Simulation summary

Mg$_{6}$Se$_{5}$S in C2/m
functional: HSE06
mean atomic volume: 20 A^3/atom

Cd$_{3}$Ti$_{2}$O$_{7}$ in Cmc2$_{1}$
functional: r²SCAN
theoretical density: 6.46 g cm⁻³
signed distance to the hull of all other phases (positive above): 39 meV/atom
atomization energy per atom: 5.00 eV atom⁻¹

ScHfN in P-6m2
functional: r²SCAN
bulk elastic modulus: 136 GPa

YNiC in P42/mmc
functional: r²SCAN
λ⟨ω²⟩ (r2SCAN): 173 meV²
logarithmic average phonon frequency ω$_{log}$ in r2SCAN: 24.7 meV

Ho$_{2}$Rh$_{12}$As$_{7}$ in P$\bar{3}$
functional: r²SCAN
electron velocity at the Fermi level: 2.16 10⁵ m/s

TaMo2 in I4/mmm
functional: the Boltzmann equation for a metal (r2SCAN, scaled by Ziman's formula, with PBEsol's spin-orbit correction)
r2SCAN Ziman electron-phonon resistivity at 77 K, SOC-corrected where applicable: 0.52 μΩ-cm

NiTi3S6 in R-3
functional: r²SCAN
bulk elastic modulus: 68 GPa

kotoite-type Mg$_{3}$(BO$_{3}$)$_{2}$
functional: HSE06
computed smallest direct band-gap energy E$_{g}$,dir: 7.61 eV
theoretical density: 3.10 g cm⁻³
signed distance to the hull of all other phases (positive above): -12 meV/atom
lab value: density = 3.1 g/cm³ (kotoite, measured specific gravity)

YPd$_{3}$Se$_{4}$ in Pm$\bar{3}$n
functional: r²SCAN
computed E$_{g}$: 0.0 eV

Hf$_{4}$PdC$_{3}$ in P6$_{3}$/mmc
functional: r2SCAN+rVV10
enthalpy of formation: -1.0 eV atom⁻¹

SrGeO3 in P-1
functional: r²SCAN
bulk elastic modulus: 80 GPa
lab value: SrGeO3 (Pm-3m): bulk modulus = 203 GPa (powder, synchrotron X-ray diffraction at 22-55 GPa)

Sr$_{2}$CoOsO$_{6}$ in I4/m
functional: r²SCAN
middle principal plasma frequency normalised by the highest: 0.36
integrated solar absorptance A$_{sol}$ of an optically flat surface: 72 %
light transmittance τ$_{v}$ of a layer of thickness 10 nm under daylight illumination: 73 %
Q$_{LSP}$ (−ε′/ε″) at 633 nm: 0.00
reflectance at 633 nm: 25 %
mean interband contribution to Im ε between 800 and 2500 nm: 5.6

Ba4UN4 in C2
functional: r²SCAN
shear elastic modulus: 22 GPa
modulus of elasticity: 56 GPa

Th$_{3}$UN$_{6}$ in R$\bar{3}$, gap: own, wavelength: 248, period: 100, width: 30, height: 150
functional: r2SCAN, with independent particles
n (film, λ = 248 nm): 2.77
thin-film extinction coefficient (k) at λ = 248 nm: 1.70

MnNi6As in P4/mmm
functional: r2SCAN, with independent particles
thin-film extinction coefficient (k) at λ = 365 nm: 2.96
n (film, λ = 365 nm): 1.92

Zr3Te4S2 in C2/m
functional: rev-vdW-DF2
magnetization M: 0.0 Bohr magnetons per atom